First-principles data

LiSc2Ga2 in P4/mbm, +2.4% biaxial strain in the (100) plane by DFT (PBE) (remark: doubtful: the k-mesh, or the interpolation on it, may be too coarse) -> average DOS within approximately ±0.2 eV of the Fermi level 0.788 states/eV per atom
beta-FeTe by DFT-LDA (remark: doubtful) -> volume per atom 20 Å³/atom; vs experimental value: FeTe (P63/mmc): volume 17.67 Å³/atom (diffraction)
AlTlF4 in I4/mcm, +0.75% biaxial strain in the (110) plane by DFT (PBE) (remark: doubtful) -> directionally averaged hole effective mass (harmonic mean) 1.317 m_0
K2NiF4-type ZrSr2O4, -2.4% uniaxial strain along [001] by WC -> volume per atom 15 Å³/atom
BaSrZr2O6 in Pmm2 by DFT-LDA -> conduction-band effective mass 0.56 m_0
RuMoSi in F-43m, on the lattice of MoCoSi by optB88-vdW -> lowest Γ-point phonon frequency excluding acoustic modes (imaginary reported as negative) 300.4 cm⁻¹
ZrGeO4 in P-4m2 by DFT (PBEsol) -> density 5.980 g cm⁻³, mean nearest-neighbour distance 1.948 Å, cell length a 3.431 Å, c-axis length 5.375 Å, average of the 4 shortest interatomic distances from the Ge site 1.916 Å
SnCuAl2 in P4mm by r2SCAN meta-GGA -> average DOS within approximately ±0.2 eV of the Fermi level 0.300 states/eV per atom
Ag2CuSn in Pmm2 by PET-MAD-S 1.6 (machine-learned potential) -> formation energy per atom 0.1 eV atom⁻¹
Sr2MgWO6 in I4/m by PBEsol0 -> calculated bandgap energy 5.0 eV; vs experimental value: optical gap 3.6 eV (onset of absorption, approximate)
TlMgSc2 in Fm-3m by DFT (PBEsol) -> density 6.038 g cm⁻³, mean nearest-neighbour distance 3.053 Å, cell length a 7.051 Å, average of the 8 shortest interatomic distances from the Sc site 3.053 Å
Zr3GeO8 in Pmmm by r2SCAN meta-GGA -> formation energy per atom -3.0 eV atom⁻¹
KNb2VO7 in Pmc21 by PBE+U -> cell length a 10.84 Å, unit cell dimension b 5.216 Å, c-axis length 5.381 Å
Cr2Ca2GeO7 in P-42_1m by PBE+U -> maximum spin magnetic moment on a single atom 2.830 Bohr magnetons
Cd3S2Se in P3m1, +0.75% biaxial strain in the (0001) plane by PBE0@PBE -> calculated direct gap E_g,dir 2.204 eV
MgSe in P6_3mc by DFT (PBE) -> lowest Γ-point phonon frequency excluding acoustic modes (imaginary reported as negative) 19.68 cm⁻¹, mean high-frequency relative permittivity 4.673, long-wavelength index of refraction (isotropic average) 2.162, optical birefringence (extraordinary minus ordinary) 0.005; vs experimental value: MgSe (phase not stated): refractive index 2.42 (at 589 nm); MgSe (rock salt, Fm-3m): electronic permittivity 5.9